- Al1 Ru3 Sc2 [Cmmm]: PET-MAD-S 1.6 (machine-learned potential) B0 153 GPa
- As1 Ga4 P2 Sb1 [P3m1]: PET-OMat-S (machine-learned potential) B0 59 GPa
- magnesium sulphate (MgSO₄) [I4₁/amd]: PET-OMAD-S (machine-learned potential) B0 94 GPa [measured: MgSO4 (Cmcm): bulk modulus 64.11 GPa (neutron powder diffraction to 6.4 GPa at room temperature)]
- In1 Ni2 Ta1 [Fm-3m]: DFT (PBEsol) B0 196 GPa
- Co2 Mg6 Ni3 Rh1 [Immm]: SevenNet-l3i5 (machine-learned potential) B0 100 GPa
- Nb3 S5 Te1 [Cm]: r2SCAN+D3(BJ) B0 46 GPa
- CsScCdI6 [P312]: PET-MAD-S 1.6 (machine-learned potential) B0 12 GPa
- Ge2 Si2 Ta1 Ti1 [C2/m]: DFT (PBEsol) B0 152 GPa
- Zn2Cd5Te7 [Imm2]: r2SCAN meta-GGA B0 43 GPa
- C1 Ca6 Mg2 [Fm-3m]: DFT (PBEsol) B0 25 GPa
- Au1 Ba1 Ge2 Zn1 [I4mm]: DFT (PBEsol) B0 70 GPa
- B2 La2 N2 Ni1 Rh1 [P-4m2]: HSE06 hybrid DFT B0 169 GPa